Simulation summary

| Compound | Space group | System | Functional | Remark | Result | experimental value |
|---|---|---|---|---|---|---|
| Ta5BGe3 | P63/mcm | neutral Ta vacancy (17-fold site), 36-atom cell | DFT-PBEsol | - | N(E) within ~0.4 eV of E_F 0.407 states/eV per atom | - |
| TiPt₆Ga | P4/mmm, #123 | Au_Pt (next to 2 Ga, 8 Pt and 2 Ti), 1 out of 24 | r2SCAN+SOC | - | N(E) within ~0.4 eV of E_F 0.435 states/eV per atom | - |
| CdSnS₂ | P4/mmm, #123 | - | r2SCAN+D3(BJ) | - | N(E) within ~0.4 eV of E_F 0.137 states/eV per atom | - |
| W5Mo | P4/mmm | - | DFT (r2SCAN) | - | N(E) within ~0.4 eV of E_F 0.447 states/eV per atom | - |
| La₂Ni₄AuSb₃ | P4̄m2, #115 | - | hybrid DFT (HSE06) | - | N(E) within ~0.4 eV of E_F 0.354 states/eV per atom | - |
| H6Cu3NiO6Cl2 | R-3m | - | DFT (LDA) | - | N(E) within ~0.4 eV of E_F 0.449 states/eV per atom; largest atomic spin magnetic moment 0.000 Bohr magnetons | - |
| Si4C3Ge | Pmn21 | - | DFT (LDA) | - | N(E) within ~0.4 eV of E_F 0.121 states/eV per atom | - |
| orthorhombic WP | - | Bi_P, 1 out of 16 | hybrid DFT (HSE06) | - | N(E) within ~0.4 eV of E_F 0.348 states/eV per atom | - |
| HfTa3C2 | P63/mmc | - | DFT (r2SCAN) | - | N(E) within ~0.4 eV of E_F 0.553 states/eV per atom | - |
| Ta4FeP | P4/mcc | neutral Fe-on-Ta antisite, 24-atom cell | DFT (r2SCAN) | doubtful | N(E) within ~0.4 eV of E_F 0.721 states/eV per atom; spin polarization near the Fermi level 0.48 %; total magnetic moment per cell 1.196 Bohr magnetons; largest atomic spin magnetic moment 2.826 Bohr magnetons | - |
| Mn₂₃C₆ | Fm3̄m, #225 | Sn_Mn (3-fold site), 1 out of 23 | DFT (r2SCAN) | doubtful: the cells may be in different spin or electronic states, so their differences needn't come from the stated change | N(E) within ~0.4 eV of E_F 0.614 states/eV per atom; spin polarization near the Fermi level -9.06 %; total magnetic moment per cell 2.852 Bohr magnetons | - |
| PdNiSn₂ | P4mm, #99 | - | DFT-PBEsol | - | N(E) within ~0.4 eV of E_F 0.374 states/eV per atom | - |
| YMn2Ge2 | I4/mmm | - | hybrid DFT (HSE06) | - | N(E) within ~0.4 eV of E_F 0.254 states/eV per atom; spin polarization near the Fermi level -26.22 %; largest atomic spin magnetic moment 4.079 Bohr magnetons | ordered moment = 2.23 μB (for Mn, 2 K, neutron powder diffraction) |
| L12 PdCu₃ | - | Ge_Pd, 1 out of 8 | LDA (VWN) | - | N(E) within ~0.4 eV of E_F 0.323 states/eV per atom | - |
| YMnNi4 | F-43m | La substituting for Y, 1 in 4 | HSE12 | - | N(E) within ~0.4 eV of E_F 0.373 states/eV per atom; spin polarization near the Fermi level -28.85 %; total magnetic moment per cell 24.59 Bohr magnetons; largest atomic spin magnetic moment 4.451 Bohr magnetons | - |
| Mg₂Cu₃P | P6₃/mmc, #194 | - | DFT-PBEsol | - | N(E) within ~0.4 eV of E_F 0.232 states/eV per atom | - |
| Nb2Cr3Si | P63/mmc | As substituting for Si, 1 in 6 | DFT-PBEsol | - | N(E) within ~0.4 eV of E_F 0.619 states/eV per atom | - |
| PuNiGa | P31m, #157 | Ta_Pu, 1 out of 9 | rVV10 | not the ground state | N(E) within ~0.4 eV of E_F 1.799 states/eV per atom; spin polarization near the Fermi level 68.80 %; total magnetic moment per cell 38.93 Bohr magnetons; largest atomic spin magnetic moment 4.930 Bohr magnetons | - |
| HfTaS₂Se₂ | - | nanosheet | optB86b-vdW | - | N(E) within ~0.4 eV of E_F 0.380 states/eV per atom | - |
| V₆MnIn | Pm3̄, #200 | Cu_Mn, 1 out of 4 | DFT (r2SCAN) | - | N(E) within ~0.4 eV of E_F 1.013 states/eV per atom | - |
| Sc4Ir3Ag | P4/mmm | neutral Ir vacancy (8-fold site), 32-atom cell | DFT-PBEsol | - | N(E) within ~0.4 eV of E_F 0.597 states/eV per atom | - |
| Mg₃ZnAl₃ | P6₃/m, #176 | Hg_Al, 1 out of 12 | TM | doubtful | N(E) within ~0.4 eV of E_F 0.362 states/eV per atom | - |
| Zr4Au2ZnHg | Cmmm | - | DFT (r2SCAN) | - | N(E) within ~0.4 eV of E_F 0.943 states/eV per atom; Zr₂AuZn–Zr₂AuHg mixing energy (I4/mmm endmembers as reference) 6.484 meV atom⁻¹ | - |
| HfZrCS | R3m, #160 | neutral V_Zr, 28-atom simulation cell | HISS+SOC | - | N(E) within ~0.4 eV of E_F 0.214 states/eV per atom | - |